DFT results

hybrid DFT (HSE06) run on I2O5 (space group Fdd2, No. 43) finished: calculated energy gap = 4.7 eV
DFT (r2SCAN) run on AuNbTa2 (space group Ama2, No. 40) finished: calculated energy gap = 0.0 eV
r2SCAN+rVV10 run on FeCsSe2 (space group I-4m2, No. 119) finished: calculated energy gap = 0.6 eV
DD-r2SCANH with spin-orbit coupling run on YKSe2 (space group R-3m, No. 166) finished: calculated energy gap = 3.3 eV
hybrid DFT (HSE06) run on Li4TeO5 (space group P-1, No. 2) finished: calculated energy gap = 5.1 eV
DFT (r2SCAN) run on Hg2GeSe4 (space group I-4, No. 82) finished: calculated energy gap = 0.8 eV; vs expt.: band gap 1.17 eV (powder, UV-vis diffuse reflectance)
GW (G₀W₀@HSE06) run on LaMoO4Cl (space group Pc), start: HSE06 finished: calculated energy gap = 5.7 eV
hybrid DFT (HSE06) run on ZnMg2N2 (space group I4/mmm, No. 139) finished: calculated energy gap = 2.5 eV
DFT (PBE) run on Co3Sb4O6F6 (space group I-43m) finished: calculated energy gap = 0.3 eV
r2SCAN+rVV10 run on Cu2KF6 (space group Ima2, No. 46) finished: calculated energy gap = 0.0 eV
hybrid DFT (HSE06) run on Tl2Cu2HfSe4 (space group C222) finished: calculated energy gap = 2.1 eV
hybrid DFT (HSE06) run on WVYPbO8 (space group I-4, No. 82) finished: calculated energy gap = 3.8 eV
r2SCANh run on CuAcSrH6 (space group C2, No. 5) finished: calculated energy gap = 1.4 eV
hybrid DFT (HSE06) run on AgAuF6 (space group P42/mcm) finished: calculated energy gap = 1.5 eV
hybrid DFT (HSE06) run on Nb2Sr3O8 (space group R-3m, No. 166) finished: calculated energy gap = 5.8 eV
DFT (r2SCAN) run on CdS2O7 (space group C2/c) finished: calculated energy gap = 4.7 eV
an optimally tuned hybrid with spin-orbit coupling run on vacancy-ordered double perovskite HfCs2Br6 finished: calculated energy gap = 5.9 eV
hybrid DFT (HSE06) run on Rb3I (space group Pm-3m, No. 221) finished: calculated energy gap = 0.0 eV
DFT (PBE) run on TlSrI3 (space group R3c) finished: calculated energy gap = 3.7 eV
DD-r2SCANH with spin-orbit coupling run on K2CdN12 (space group I-4, No. 82) finished: calculated energy gap = 6.6 eV
HSEsol run on AgNaCl4 (space group P21/c, No. 14) finished: calculated energy gap = 2.1 eV
hybrid DFT (HSE06) run on BiCs4SbCl12 (space group P4/mmm, No. 123) finished: calculated energy gap = 1.2 eV
r2SCAN+rVV10 run on CaS (space group F-43m) finished: calculated energy gap = 4.1 eV; vs expt.: CaS (Fm-3m): band gap 4.4 eV (indirect)
r2SCAN+U+rVV10 run on Be2MnF6 (space group C2/c) finished: calculated energy gap = 5.2 eV